DFT results

ScF3 [P63/mmc] | DFT (r2SCAN) | V/N 9.9 Å3/atom; vs experiment: ScF3 (Pm-3m): volume 16.15 Å³/atom (300 K, diffraction)
Sc4IrCu3 [P4/mmm] | AM05 | V/N 16.5 Å3/atom
ordered Zr0.5Ti0.5PdSi2 [Pm] | PET-OMAD-S (machine-learned potential) | ΔHf -0.59 eV atom⁻¹
As2SSe2 [C2/m] | rev-vdW-DF2 | V/N 23.0 Å3/atom
CoAuAgIn [I-4m2], pressurized to 6 GPa | DFT (PBEsol) | volumetric strain -3.926 %
ScAg2O4 [I41/a], uniaxial [001] strain of -1.5% | DFT (r2SCAN) | mean ε_trans 0.471 %
Hf2ScN [P63/mmc] | rMS-RPBEl | calculated Eg 0.00 eV
CsLiCdSe2 [Cm] | DFT (LDA) (remark: doubtful: it includes the strain energy of another functional's geometry) | ΔHf -1.03 eV atom⁻¹
LiBC4N4 [P-43m] | DFT (r2SCAN) (remark: doubtful) | mh* (harmonic average over directions) 3.220 m_0
ZrSeTe [P3m1], -2.4% (0001) biaxial strain | MGGAC | DOS near EF (about ±0.2 eV) 0.192 states/eV per atom
ordered Ga0.5Al0.5As0.5Sb0.5 [Pmc21] | DFT (r2SCAN) | V/N 25.9 Å3/atom
ZrGeO4 [P4/nbm] | DSH | calculated Eg 6.55 eV